Computed values

We ran r2SCAN on RuRh2Al3 in P4/mmm, No. 123 (remark: without LO-TO splitting) and found that its highest-frequency Γ mode without LO–TO splitting is 395 cm⁻¹.
When MoAu8 in I4/mmm, No. 139 is calculated with PBEsol, the volume is 16.9 Å3/atom.
We ran PET-MAD-S 1.6 (machine-learned potential) on ordered Sr0.5Ba0.5O2 in C2/m, No. 12 and found that its frequency of the lowest Γ-point optical mode (negative values denote imaginary frequencies) is 88.01 cm⁻¹.
When KMg4As3 in R-3m, No. 166 is calculated with HSE06, the theoretical Eg^dir is 1.517 eV.
When MoSi2-type Au2Al is calculated with LDA, the frequency of the lowest Γ-point optical mode (negative values denote imaginary frequencies) is 93.56 cm⁻¹.
We ran HSE06 on KLaSSe in R3m, No. 160 and found that its volume is 30.8 Å3/atom.
We ran LDA on MgSc2HfO6 in R-3, No. 148 and found that its modulus of rigidity (Hill average) is 78.37 GPa, its Young's modulus E in the Hill approximation is 196.9 GPa, its C11 is 369.9 GPa, its C12 is 131.4 GPa and its C13 is 50.49 GPa.
When ordered Ba0.25Sr0.75S in Cmmm, No. 65 is calculated with HSE06, the theoretical Eg^dir is 3.325 eV, the harmonic mean of the directional hole effective masses is 0.548 m_0, the modulus of rigidity (Hill average) is 31.57 GPa, the Young's modulus E in the Hill approximation is 78.06 GPa, the Poisson's ratio (Voigt–Reuss–Hill average) is 0.236 and the polycrystalline P-wave velocity is 4.903 km s⁻¹.
We ran r2SCAN on PtAuAl2 in Fm-3m, No. 225 (same cell size and shape as PtPdAl2) and found that its ⟨dNN⟩ is 2.648 Å and its Au-site bond length averaged over the 8 nearest neighbours is 2.648 Å.
When Sc2HfPt3 in Immm is calculated with HISS (remark: without LO-TO splitting), the highest-frequency Γ mode without LO–TO splitting is 229 cm⁻¹.
We ran HSE06+D3(BJ) on Zn6Te5S in Cm (-1% biaxial strain in the (001) plane) and found that its frequency of the lowest Γ-point optical mode (negative values denote imaginary frequencies) is 41.90 cm⁻¹.
When Hg5MnSe2Te4 in P3m1, No. 156 is calculated with r2SCAN (remark: not the ground state), the volume is 32.9 Å3/atom.
We ran HSE06 on InAlPSb in R3m, No. 160 (same cell size and shape as InGaPSb) and found that its theoretical bandgap energy is 0.22 eV.
When Ag3PS4 in P-43m, No. 215 (ε_biax = +0.5% in the (111) plane) is calculated with HSE06, the volume is 22.3 Å3/atom. As measured, unstrained Ag3PS4 (Pmn21) has a volume of 21.32 Å³/atom (diffraction).
When D019 Fe3Sn in P63/mmc (+2.4% biaxial strain in the (0001) plane, other dimensions held) is calculated with HSE06, the net magnetization is 2.21 μ_B/atom. In experiments on unstrained Fe3Sn (P63/mmc), the saturation moment per atom is 1.7 μB (single crystal, 2 K, SQUID magnetometry).
We ran AM05 on MnGa2O4 in I-4 (remark: doubtful: it includes the strain energy of another functional's geometry) and found that its formation energy per atom is -1.56 eV atom⁻¹.